Simulation summary

Formula  Space group  System  Theory  Remark  Result  measured
Lu₂Al₂GaN₅  R-3m  uniaxial strain ∥ [1-100]: -3.6%, transverse dimensions constant  PBEsol  -  wavenumber of the lowest-lying optical phonon at the Brillouin zone centre (negative if imaginary) 60.33 cm^-1; ε∞ (isotropic average) 8.099; polarization-averaged long-wavelength refractive index 2.846  -
InAl4P5  R3m  at 3 GPa  HSE06  without LO-TO splitting  maximum zone-center phonon frequency (no LO-TO splitting) 497 cm^-1  -
MoO2  R3m  -  SevenNet-0+D3(BJ) (machine-learned potential)  without LO-TO splitting  maximum zone-center phonon frequency (no LO-TO splitting) 780 cm^-1  MoO2 (monoclinic, P21/c): highest zone-centre phonon = 740 cm⁻¹ (film, Raman spectroscopy)
C₆N₆O₃  P6₃/m  at p = 2 GPa  HSE06+D3(BJ)  without LO-TO splitting  maximum zone-center phonon frequency (no LO-TO splitting) 2345 cm^-1  -